Calculated properties

Compound, Symmetry, Case, Functional, Remark, Result, experimental value
Sn₄S₇Se, "R3m, #160", -, PBE, -, lattice parameter a 7.533 angstrom; lattice parameter c 18.22 angstrom; density 4.329 g/cm^3; mean nearest-neighbor separation 2.612 angstrom; shortest bond length from S to its first coordination sphere 2.601 angstrom; longest S–neighbour distance in the first coordination sphere 2.613 angstrom, -
Fe₃Ni₃AlSb, "Amm2, #38", under biaxial strain of +1.5% in the (001) plane, PBEsol, -, lattice parameter a 4.182 angstrom; unit-cell parameter b 5.198 angstrom; lattice parameter c 8.989 angstrom; density 8.368 g/cm^3; mean nearest-neighbor separation 2.485 angstrom; shortest bond length from Al to its first coordination sphere 2.549 angstrom, -
CdZn₄S₅, "R3m, #160", uniaxially strained by +0.75% along [0001], PBEsol, -, lattice parameter a 3.834 angstrom; lattice parameter c 47.95 angstrom; density 4.360 g/cm^3; mean nearest-neighbor separation 2.342 angstrom; shortest bond length from Cd to its first coordination sphere 2.471 angstrom; longest Cd–neighbour distance in the first coordination sphere 2.515 angstrom, -
TaNbCN, "Pm, #6", -, r2SCAN, -, lattice parameter a 5.705 angstrom; unit-cell parameter b 3.261 angstrom; lattice parameter c 5.853 angstrom; density 9.147 g/cm^3; mean nearest-neighbor separation 2.034 angstrom; lattice parameter β (conventional cell) 90.74 deg, -
AuBiCl₄, "Cmmm, #65", at 1.5 gigapascals, PBE+D3(BJ), -, lattice parameter a 8.736 angstrom; unit-cell parameter b 9.411 angstrom; lattice parameter c 3.987 angstrom; density 5.550 g/cm^3; mean nearest-neighbor separation 2.667 angstrom; shortest bond length from Au to its first coordination sphere 2.609 angstrom, -
Ga₃AlO₆, "Cm, #8", uniaxially strained by -0.75% along [001], PBE, -, lattice parameter a 12.42 angstrom; unit-cell parameter b 3.056 angstrom; lattice parameter c 5.782 angstrom; density 5.163 g/cm^3; mean nearest-neighbor separation 1.851 angstrom; shortest bond length from Ga to its first coordination sphere 1.841 angstrom, -
GaAl₂N₃, "P3m1, #156", uniaxially strained by +2% along [0001], PBEsol, -, lattice parameter a 3.114 angstrom; lattice parameter c 7.803 angstrom; density 4.198 g/cm^3; mean nearest-neighbor separation 1.913 angstrom; shortest bond length from Al to its first coordination sphere 1.906 angstrom; longest Al–neighbour distance in the first coordination sphere 1.921 angstrom, -
Cd₆S₂SeTe₃, "Cm, #8", -, LDA, -, lattice parameter a 16.08 angstrom; unit-cell parameter b 4.341 angstrom; lattice parameter c 10.30 angstrom; density 5.756 g/cm^3; mean nearest-neighbor separation 2.594 angstrom; lattice parameter β (conventional cell) 105.6 deg, -
LuLaIr₆B₄, "P6/mmm, #191", uniaxially strained by +3% along [0001], PBE, -, lattice parameter a 5.429 angstrom; lattice parameter c 6.566 angstrom; density 14.96 g/cm^3; mean nearest-neighbor separation 2.398 angstrom; shortest bond length from B to its first coordination sphere 2.239 angstrom; longest B–neighbour distance in the first coordination sphere 2.300 angstrom, -
Hf₅N₅O₂, "C2/m, #12", under biaxial strain of +1.6% in the (001) plane, PBE, -, lattice parameter a 10.57 angstrom; unit-cell parameter b 3.118 angstrom; lattice parameter c 9.029 angstrom; density 11.53 g/cm^3; mean nearest-neighbor separation 2.184 angstrom; shortest bond length from Hf to its first coordination sphere 2.113 angstrom, -
Ga₂SiO₅, "Pnnm, #58", under biaxial strain of +1% in the (010) plane, PBE, -, lattice parameter a 8.185 angstrom; unit-cell parameter b 8.170 angstrom; lattice parameter c 5.880 angstrom; density 4.181 g/cm^3; mean nearest-neighbor separation 1.749 angstrom; shortest bond length from O to its first coordination sphere 1.649 angstrom, -
AgGaSSe, "Pm, #6", -, PBE+D3(BJ), doubtful, lattice parameter a 3.843 angstrom; mean nearest-neighbor separation 2.538 angstrom; longest Ag–neighbour distance in the first coordination sphere 2.721 angstrom, -
ZnSiO₃, "R32, #155", under biaxial strain of -1% in the (0001) plane, PBE, -, lattice parameter a 4.921 angstrom; lattice parameter c 12.96 angstrom; density 5.186 g/cm^3; mean nearest-neighbor separation 1.846 angstrom; shortest bond length from Si to its first coordination sphere 1.795 angstrom; longest Si–neighbour distance in the first coordination sphere 1.857 angstrom, "unstrained ZnSiO3 (ilmenite, R-3): density = 5.253 g/cm³ (X-ray density, powder X-ray diffraction)"
WPCl, P-6m2, -, PBE+D3(BJ), -, lattice parameter a 3.012 angstrom; lattice parameter c 12.93 angstrom; density 8.183 g/cm^3; mean nearest-neighbor separation 2.503 angstrom, -
orthorhombic Sb₂Se₃, "Pnma, #62", under biaxial strain of -1.5% in the (100) plane, r2SCAN+D3(BJ), -, lattice parameter a 12.20 angstrom; unit-cell parameter b 3.926 angstrom; lattice parameter c 11.36 angstrom; density 5.866 g/cm^3; mean nearest-neighbor separation 2.650 angstrom; shortest bond length from Sb to its first coordination sphere 2.606 angstrom, "Sb2Se3 (Pnma): a = 11.68, b = 3.98, c = 11.58 Å (diffraction, on the paper's own axes); unstrained Sb2Se3 (orthorhombic, Pnma): density = 5.89 g/cm³ (single crystal, 293 K)"
Li₂Pt₇Pd₇, "C2, #5", under biaxial strain of +1% in the (001) plane, PBEsol, -, lattice parameter a 9.552 angstrom; unit-cell parameter b 5.500 angstrom; lattice parameter c 9.384 angstrom; density 15.20 g/cm^3; mean nearest-neighbor separation 2.699 angstrom; shortest bond length from Pd to its first coordination sphere 2.682 angstrom, -